Calculated properties

When a two-dimensional crystal of Al2SeS is calculated with DFT (LDA), the electron affinity is 4.26 eV.
When the (11-20) facet of wurtzite InN (space group P63mc, no. 186) (3.6 Å film) is calculated with DFT-PBE, the ionization energy is 5.45 eV.
We ran SCAN on the (11-20) facet of MgPbO3 (space group R3c, no. 161) (10.8 Å film) and found that its ionization energy is 7.28 eV.
We ran DFT-PBEsol on In substituting for Mo (next to 4 S and 2 Se) in a sheet of Mo2SeS3 (25% In) and found that its height between the outermost atoms is 3.511 Å, its mean distance from the doped site to its 6 nearest neighbours is 2.604 Å and its change in area per atom is 9.084 %.
We ran DFT-PBEsol on a neutral H interstitial defect in Zr3TiO8 (space group I-42m, no. 121) (24-atom cell) and found that its largest shift of a host atom is 0.358 Å.
When a neutral missing Y atom (next to 3 Mg and 9 Y) in MgY (space group P-6m2, no. 187) (24-atom cell) is calculated with MS2, the density of states within about 0.4 eV of the Fermi level is 0.997 states/eV per atom.
When ZrTiO4 (space group I-4m2, no. 119) is calculated with rigid-ion Morse (force field), the elastic Debye temperature is 597.3 K.
When MoPt2-type VPt2 is calculated with DFT-PBE, the volume is 14.7 Å³/atom. Measurements on it find a volume of 14.39 Å³/atom (diffraction).
When a two-dimensional crystal of β-CdH2O2 (2 layers) is calculated with rev-vdW-DF2, the ionization energy is 4.54 eV.
When the (100) surface of Ti2CSi (space group Pmn21) (8.9 Å film) is calculated with DFT-PBE, the mean distance to the nearest neighbour is 2.116 Å, the distance between the film's outermost nuclei is 7.548 Å and the shortest distance between two atoms is 1.954 Å.
When a neutral Al vacancy in In2AlN3 (space group Cmc21) (24-atom cell, from the pure elements) is calculated with AM05 (remark: doubtful: it includes the strain energy of another functional's geometry), the formation energy is 8.80 eV.
When a two-dimensional crystal of PbO-type FeTe (2 layers) is calculated with rev-vdW-DF2, the net magnetic moment is 0.99 μB/atom.
We ran PET-OMat-S (machine-learned potential) on MgGeSi2N4 (space group I-4, no. 82) (remark: doubtful: the cell and its end members may not have kept one structure) and found that its energy of mixing from MgSiN2 and GeSiN2 in the I-42d structure is 37.80 meV/atom.
We ran PBE+D3(BJ) on Ga substituting for Pt (next to 6 Se) in Pt3S2Se4 (space group P-3m1, no. 164) (1 in 12) and found that its substitution energy is -0.26 eV.
We ran rSCAN on a neutral H interstitial in HfTiC2 (space group R-3m) (28-atom cell, from the pure elements) (remark: doubtful: it includes the strain energy of another functional's geometry) and found that its formation energy is 0.60 eV.
We ran DFT-r2SCAN on the (0001) facet of hcp Cu (12.3 Å film) (remark: doubtful: it includes the strain energy of another functional's geometry) and found that its surface energy is 1.51 J/m2. In experiments on Cu (fcc, Fm-3m), the mean surface energy is 1.7 J/m².
When a neutral missing Te atom (site 3 of 3) in Hf2SeTe3 (space group P3m1, no. 156) (24-atom cell) is calculated with PBE+D3(BJ), the density of states within about 0.4 eV of the Fermi level is 0.336 states/eV per atom.
We ran DFT-PBEsol on Zn6Ga2AlBN8 (space group P1) and found that its mean distance from B to its 4 nearest neighbours is 1.625 Å.
When Al3GaSb2As2 (space group Fmm2, no. 42) is calculated with DFT-PBE, the hole mass (harmonic mean over directions) is 0.130 m_e, the shear modulus (Hill average) is 33.45 GPa, the Young's modulus (Hill average) is 83.61 GPa, the highest zone-centre vibration of the computed cell is 338.1 cm⁻¹, the energy of mixing from Al2SbAs and Ga2SbAs in the P-4m2 structure is 2.555 meV/atom and the Poisson's ratio (Hill average) is 0.250.
We ran r2SCAN+rVV10 on Pd3PtS4 (space group Fmmm, no. 69) and found that its volume is 18.6 Å³/atom.
When a neutral missing Fe atom in KFeSe2 (space group C2/c, no. 15) (32-atom cell) is calculated with RPBE, the net spin moment of the cell is 2 μB and the largest spin moment on one atom is 3.179 μB.
We ran DFT (LDA) on Pb substituting for Sb in La4Sb3 (space group I-43d) (1 in 12) and found that its density of states within about 0.4 eV of the Fermi level is 0.844 states/eV per atom.
When the (11-20) facet of NaSbSeTe (space group R3m, no. 160) (4.2 Å film) is calculated with DFT-PBEsol, the mean distance to the nearest neighbour is 2.687 Å, the distance between the film's outermost nuclei is 2.099 Å and the shortest distance between two atoms is 2.563 Å.
We ran rev-vdW-DF2 on Zr substituting for La in LaTiNO2 (space group I212121, no. 24) (1 in 6) (remark: doubtful: it includes the strain energy of another functional's geometry) and found that its substitution energy is 1.71 eV.